Calculated properties

BaOsSbO6 (space group P312) was studied in r²SCAN, where its ρ_calc equals 6.427 g cm⁻³, its nearest-neighbor distance averaged over all atoms equals 2.062 Å, its lattice parameter along the a axis equals 5.311 Å, its c-axis lattice parameter equals 5.769 Å and its average of the 6 shortest interatomic distances from the Os site equals 1.980 Å. PdRhLa₂B₂N₂ (space group P4̄m2) was studied in r²SCAN, where its mean density of states in a window of roughly ±0.4 eV centred on E_F equals 0.298 states/eV per atom. Within LDA, C8H24Al2N2 (space group P21/c) is found to have a calculated E_gap of 4.84 eV. Within PET-OMAD-S (machine-learned potential), Pd₈Rh (space group I4/mmm) is found to have a bulk modulus K of 208 GPa. Within HSE06, Zn₂MgBa (space group R3m) (ε_[0001] = -1%, uniaxial) is found to have a mean density of states in a window of roughly ±0.2 eV centred on E_F of 0.541 states/eV per atom, a ⟨v_F⟩ of 4.948 10⁵ m/s, a strain energy E_s of 0.340 meV/atom and a uniaxial stress σ (positive in tension) of -0.418 GPa. Within r²SCAN, AgPt₆Zr (space group Amm2) is found to have a ΔH_f of -0.58 eV per atom. Within OFR2, Al₆NiIrTi₄ (space group Imm2) is found to have a mean density of states in a window of roughly ±0.4 eV centred on E_F of 0.677 states/eV per atom. Within OFR2, Ag₃ZnCd₆Sr (space group Amm2) is found to have a calculated E_gap of 0.00 eV. Within r²SCAN, Ru3Al4 (space group R-3m) is found to have a ΔH_f of -0.56 eV per atom. PdS₂ (space group Pnnm) ((100) in-plane biaxial strain of +2.4%) was studied in TM, where its mean density of states in a window of roughly ±0.2 eV centred on E_F equals 0.590 states/eV per atom, its strain energy E_s equals 6.854 meV/atom and its mean in-plane stress (negative in compression) equals 2.558 GPa. brookite TiO₂ (space group Pbca) (shear strain of +3.6% between the [001] and [100] directions) was studied in rigid-ion Morse (force field), where its strain energy E_s equals 5.068 meV/atom and its shear stress σ_s equals 4.155 GPa. AlAg₂BaSe₄ (space group I4̄2m) was studied in r²SCAN, where its volume per atom equals 26.0 Å3/atom. Within HSEsol, 2H-CuAlO2 (space group P63/mmc) is found to have a calculated direct band gap of 3.910 eV. Within PBEsol, GaSb₂Se (space group C2/m) is found to have a ΔH_f of -0.17 eV per atom. Within optB88-vdW, Al₃In₂P₄Sb (space group Imm2) is found to have a volume per atom of 25.1 Å3/atom. In₆AuNiCoPd (space group Pm) (+3% equibiaxial strain in (001), other strain components zero) was studied in PET-OMat-S (machine-learned potential), where its strain energy E_s equals 19.68 meV/atom and its mean in-plane stress (negative in compression) equals 4.789 GPa. Within r²SCAN, NbCu₃S₄ (space group I4̄2m) (using the Cu₃NbSe₄ cell parameters) is found to have a nearest-neighbor distance averaged over all atoms of 2.389 Å and an average of the 4 shortest interatomic distances from the S site of 2.420 Å. Na₂FeC₅N₆H₄O₃ (space group Pnnm) (-3% equibiaxial strain in (001), other strain components zero) was studied in PBEsol (remark: without LO-TO splitting), where its highest Γ-point phonon frequency equals 3662 cm⁻¹. Experiment gives unstrained Na2FeC5N6H4O3 (Pnnm) a highest zone-centre phonon of 3630 cm⁻¹ (FTIR). Within PBEsol, Cu₂BaO₂ (space group I4₁/amd) ((110) in-plane biaxial strain of -1.5%) is found to have a volume per atom of 16.0 Å3/atom. As measured, unstrained Cu2BaO2 (I41/amd) has a volume of 16.48 Å³/atom (diffraction). Ti2IrAl3 (space group Cmmm) was studied in PBEsol, where its ΔH_f equals -0.60 eV per atom. Al₂S₃ (space group I4₁md) was studied in evGW0@r2SCAN, where its calculated direct band gap equals 5.199 eV. Measurements on Al2S3 (P61) find a band gap of 4.1 eV. NbScO₄ (space group I4₁/amd) was studied in r²SCAN, where its effective mass of electrons equals 0.99 m_0. AgCa₂LiP₂ (space group P6̄m2) was studied in SOGGA11, where its elastic Debye temperature θ_D equals 379.1 K. TlAgRb₂F₆ (space group Fm3̄m) was studied in PBEsol+D3(BJ), where its calculated direct band gap equals 0.361 eV. Within rev-vdW-DF2, Pd₂PtAl₅ (space group I4/mmm) is found to have a volume per atom of 14.7 Å3/atom. Ni₇PtSi₈ (space group Cm) was studied in PET-OMat-S (machine-learned potential), where its G_H equals 62.44 GPa, its Young's modulus (Voigt–Reuss–Hill average) equals 166.5 GPa, its ν_VRH equals 0.333, its polycrystalline longitudinal sound velocity equals 6.030 km/s, its polycrystalline transverse sound velocity equals 3.016 km/s and its elastic Debye temperature θ_D equals 433.4 K. AuMgSb (space group P6₃mc) was studied in PBEsol, where its lattice parameter along the a axis equals 4.485 Å, its c-axis lattice parameter equals 7.664 Å, its ρ_calc equals 8.533 g cm⁻³ and its nearest-neighbor distance averaged over all atoms equals 2.754 Å. Within r²SCAN, GaInRh₄Fe₂ (space group P4/mmm) (remark: doubtful: it includes the strain energy of another functional's geometry) is found to have a ΔH_f of -0.46 eV per atom. In₃Te₄ (space group C2/m) was studied in PET-OMat-S (machine-learned potential), where its ΔH_f equals -0.26 eV per atom. Within PET-OMAD-S (machine-learned potential), AgAlPbS4 (space group C2) is found to have a volume per atom of 23.3 Å3/atom. Within r²SCAN, WFe₅Si₄ (space group P4/mmm) is found to have a lattice parameter along the a axis of 2.717 Å, a c-axis lattice parameter of 14.45 Å, a ρ_calc of 8.960 g cm⁻³ and a nearest-neighbor distance averaged over all atoms of 2.360 Å. HfZr3STe7 (space group P3m1) (at 6 GPa) was studied in HSE12, where its mean density of states in a window of roughly ±0.4 eV centred on E_F equals 0.191 states/eV per atom.